monoclinic Cu$_2$S$_3$TeV (Cm), +1.5% biaxial strain in the (001) plane
functional: HISS+SOC
DOS within ~0.2 eV of E$_F$: 0.394 states/eV per atom

tetragonal AgNa$_2$O$_4$P (I-42m)
functional: DFT (r2SCAN)
lattice parameter a: 4.866 Å
unit-cell edge length c: 9.144 Å
ρ$_{calc}$: 3.816 g/cm³
mean nearest-neighbour (NN) spacing: 1.826 Å

hexagonal Pt$_3$Si$_2$Sr (P6/mmm)
functional: hybrid DFT (HSE06)
E$_{form}$: -0.95 eV atom⁻¹

trigonal BrClH$_2$O$_2$Sr$_2$ (P3m1)
functional: hybrid DFT (HSE06)
V/N: 19.6 Å3/atom

orthorhombic CCr$_2$NTi$_2$ (Imma)
functional: DFT-PBEsol
isotropic aggregate V$_P$: 8.994 km s⁻¹
transverse acoustic velocity v$_T$ in polycrystalline form: 5.251 km s⁻¹
Debye temperature derived from elastic moduli: 795.5 K

orthorhombic nitrogen (Cmcm), +1.5% uniaxial strain along [010]
functional: vdW-DF-cx
V/N: 18.0 Å3/atom

tetragonal cupric oxide (P4$_2$/mmc)
functional: DFT (r2SCAN)
DOS within ~0.2 eV of E$_F$: 0.552 states/eV per atom
average electron speed at the Fermi level: 2.968 10⁵ m/s
G$_H$: 22.39 GPa
E$_{VRH}$: 64.24 GPa
single-crystal elastic constant C11: 223.9 GPa
single-crystal elastic constant C12: 86.41 GPa
expt.: CuO (C2/c): shear modulus = 47 GPa (polycrystal, measured elastic data extrapolated to full density), Young's modulus = 125 GPa (polycrystal, measured elastic data extrapolated to full density)

monoclinic ordered Ga$_{0.5}$Al$_{0.5}$P (C2/m)
functional: DFT-PBEsol
wavenumber of the lowest-lying optical phonon at the Brillouin zone centre (negative if imaginary): 70.99 cm^-1

tetragonal Au$_2$Ti (I4/mmm), +1.2% biaxial strain in the (100) plane
functional: DFT (r2SCAN)
V/N: 16.9 Å3/atom
expt.: unstrained Au2Ti (I4/mmm): volume = 16.74 Å³/atom (diffraction)

monoclinic Al$_3$As$_2$Cd$_3$SbSe$_3$ (Cm)
functional: PET-MAD-S 1.6 (machine-learned potential)
V/N: 26.6 Å3/atom

Nb2CuC (R-3m)
functional: optB88-vdW
E$_{form}$: -0.29 eV atom⁻¹

orthorhombic Bi$_2$OS$_2$ (Ibam), +1.5% shear strain between [100] and [001]
functional: r2SCAN+D3(BJ)
calculated VBM–CBM gap: 1.56 eV
expt.: unstrained Bi2OS2 (tetragonal layered, CeOBiS2 type, P4/nmm): band gap = 0.99 eV (powder, diffuse reflectance)

orthorhombic Br$_3$ClNa$_2$Pd (Amm2)
functional: DFT-PBEsol
electron effective mass m*: 0.61 m_e

NaRbSeO4 (I-4)
functional: hybrid DFT (HSE06)
E$_{form}$: -1.42 eV atom⁻¹

MnP-type NiSi (Pnma)
functional: PET-OMAD-S (machine-learned potential)
remark: without LO-TO splitting
highest Γ-point phonon frequency: 409 cm^-1
expt.: NiSi (Pnma): highest zone-centre phonon = 398 cm⁻¹ (film, Raman scattering at room temperature)

rhombohedral O$_6$PbSn$_2$Sr (R3), -0.8% uniaxial strain along [0001]
functional: DFT (r2SCAN)
V/N: 15.1 Å3/atom

orthorhombic CdScZr$_4$ (Cmmm)
functional: DFT (LDA)
remark: doubtful: it includes the strain energy of another functional's geometry
E$_{form}$: -0.09 eV atom⁻¹

monoclinic ordered Cu$_2$MgSi$_{0.5}$Ge$_{0.5}$S$_4$ (Pm)
functional: hybrid DFT (HSE06)
remark: without LO-TO splitting
highest Γ-point phonon frequency: 519 cm^-1

tetragonal CrHf$_4$ (I4/m)
functional: hybrid DFT (HSE06)
remark: without LO-TO splitting
highest Γ-point phonon frequency: 244 cm^-1

monoclinic ordered Cd$_{0.25}$Zn$_{0.75}$Se$_{0.5}$Te$_{0.5}$ (Pm)
functional: PET-OMat-S (machine-learned potential)
V/N: 28.1 Å3/atom

orthorhombic ordered Sc$_{0.25}$Ga$_{0.25}$Al$_{0.5}$N (Pmm2)
functional: DFT-PBEsol
E$_{form}$: -1.24 eV atom⁻¹

Sr3PbO4 (Amm2), +3% biaxial strain in the (100) plane
functional: DFT-PBEsol
energy difference ΔE with respect to the unstrained lattice: 14.46 meV/atom
avg. in-plane stress (+ = tension): 4.152 GPa

rhombohedral N$_6$Nb$_5$Zr (R32)
functional: DFT (r2SCAN)
e-ph resistivity at 300 K (I ∥ ab): 26.06 μΩ-cm
c-axis ρ$_e$-ph at 300 K: 38.46 μΩ-cm
λ$_e$-ph: 0.225
average distance an electron travels between collisions at 300 K: 7.701 nm

B2 AlPd, +2.4% biaxial strain in the (001) plane, other dimensions held
functional: DFT (r2SCAN)
remark: without LO-TO splitting
highest Γ-point phonon frequency: 209 cm^-1